With DFT (LDA), we obtain for In2GaYN4 (Pm) a directionally averaged hole effective mass (harmonic mean) of 1.952 m0.

With DFT-PBE, we obtain for Pb6Se7Sn (I4/mmm) (+2% axial strain in the [001] direction) a ΔE vs. the undeformed cell of 3.845 meV per atom and a uniaxial stress (tension positive) of 1.987 GPa.

Calculations on tetragonal O3PbTi (P4mm) (+1.6% [001] uniaxial strain, lateral dimensions fixed) with DFT-PBE yield a ⟨d_NN⟩ of 1.993 angstrom, a minimum distance from Ti to its nearest neighbors of 1.744 angstrom and a longest Ti–neighbour distance in the first coordination sphere of 1.744 angstrom.

With PBE+D3(BJ), we obtain for AlAsGaSb (P3m1) (+2% equibiaxial strain in (0001)) a mean atomic volume of 27 A^3/atom.

With DFT-PBE, we obtain for Pb5STe4 (I4/mmm) (+3% uniaxial strain along [100], other dimensions held) a ΔE vs. the undeformed cell of 6.257 meV per atom and a uniaxial stress (tension positive) of 1.936 GPa.

With PET-OMat-S (machine-learned potential), we obtain for Cl6InKNaRb (F-43m) a heat of formation of -1.8 eV/atom.

Calculations on Ag2Cd (Fd-3m) with DFT-PBE yield a mean atomic volume of 20 A^3/atom.

With SevenNet-0 (machine-learned potential), we obtain for Co2RuSi6 (P-3m1) a minimum optical phonon frequency ω_min at the Γ point (imaginary modes negative) of 73.40 cm^-1.

With DFT (r2SCAN), we obtain for α-Ti (P63/mmc) a minimum optical phonon frequency ω_min at the Γ point (imaginary modes negative) of 147.6 cm^-1.

Measurements on Ge (4-layer polytype, P63/mmc) at ambient pressure find a highest zone-centre phonon of 299 cm⁻¹ (powder, Raman). Calculations on lonsdaleite Ge (P = 4.5 GPa) with GFN1-xTB (tight binding) (remark: without LO-TO splitting) yield a highest phonon wavenumber at q = 0 (without LO–TO splitting) of 256 cm^-1.

With SevenNet-l3i5 (machine-learned potential), we obtain for GaN2Y (P-4m2) (cell parameters taken from ScGaN2) (remark: without LO-TO splitting) a highest phonon wavenumber at q = 0 (without LO–TO splitting) of 640 cm^-1.

Calculations on GaInSe2 (R3m) with HSE06@PBE (remark: doubtful: the step to a band edge, which was taken from another method's bands, may not hold here) yield a calculated E_g (direct) of 0.743 eV.

With PET-OMat-S (machine-learned potential), we obtain for InGaNAs (Pm) a mean atomic volume of 19 A^3/atom.

Calculations on NiPtSi2 (P4mm) (+3% axial strain in the [100] direction) with r2SCAN+rVV10 yield an electronic density of states near the Fermi level (within about 0.2 eV) of 0.247 states/eV per atom, a mean Fermi velocity ⟨v_F⟩ of 5.767 10⁵ m/s, a ΔE vs. the undeformed cell of 3.131 meV per atom and a uniaxial stress (tension positive) of 2.681 GPa.

Calculations on Hg3Mn7O14Sr2 (C2/m) with PBE+U yield a max. atomic spin moment m_s of 3.970 Bohr magnetons.

Calculations on HfO8SiTi2 (C2/m) (+1% equibiaxial strain in (001)) with DFT-PBE (remark: doubtful) yield an electron effective mass of 1.23 m0.